First-principles data

magnetite (ferroferric oxide)
functional: PBE+D3
remark: D3 may have made this false
total magnetic moment per atom: 0.57 μ_B/atom
measured: saturation moment per atom = 0.607 μB (spinel)

monoclinic nickel diphosphide
functional: DFT-LDA
formation energy from the elements: -0.46 eV/atom
measured: formation enthalpy = -129.3 kJ/mol (298 K, relative to white phosphorus)

tausonite (STO)
functional: optB86b-vdW
remark: without LO-TO splitting
top zone-centre optical mode: 531 cm-1
measured: highest zone-centre phonon = 546 cm⁻¹ (cubic perovskite, earlier experimental reports)

K2EuSiSe5 (space group P2_1/c), based on the r²SCAN-rVV10 crystal structure
functional: CAM-B3LYP
calculated bandgap: 4.97 eV
measured: band gap = 2.0 eV (monoclinic)

alpha-strontium aluminate, at the r2SCAN geometry
functional: B3LYP
calculated bandgap: 6.35 eV
measured: band gap = 6.5 eV

pyrite-type PtSb2 (space group Pa-3)
functional: BLYP
speed of sound for longitudinal waves: 3.83 km/s
S-wave velocity V_S: 2.17 km/s
Θ_D: 243 K
measured: Debye temperature = 325 K (single crystal, 300 K, calorimetric, approximate, n-type, n = 2.26e18 cm-3 at 77 K, heat capacity)

aluminium oxyhydroxide (space group Pmn2_1)
functional: r²SCAN+rVV10
C33: 375 GPa
C44: 179 GPa
C66: 135 GPa

rutile germania (space group P4_2/mnm), at the r2SCAN geometry
functional: AFQMC, under hydrostatic pressure
remark: in a supercell of 12 atoms, carried to the infinite crystal by the RPA
K_0: 259 GPa
measured: bulk modulus = 265 GPa (rutile)

molybdenum borocarbide (space group Cmcm)
functional: PBE0
polycrystalline shear modulus G: 216 GPa
isotropic Young's modulus: 540 GPa
Poisson's ratio of a randomly oriented polycrystal: 0.249
C11: 607 GPa
C12: 228 GPa
C13: 231 GPa
measured: Young's modulus = 460 GPa (orthorhombic)

Cd4As2Br3 (space group Pa-3)
functional: r²SCAN+rVV10
atomic volume: 27.9 Å^3/atom
measured: volume = 27.95 Å³/atom (150 K, diffraction)

CuInTe2 (space group I-42d), on the r2SCAN+rVV10 structure
functional: HSE06 with spin-orbit coupling
calculated minimum vertical gap between the valence and conduction bands: 0.77 eV
measured: band gap = 0.95 eV

cadmium tin phosphide chalcopyrite
functional: PBE+D3
high-frequency dielectric constant ε_∞: 12.7
measured: electronic permittivity = 10 (chalcopyrite, 300 K, unpolarized, infrared)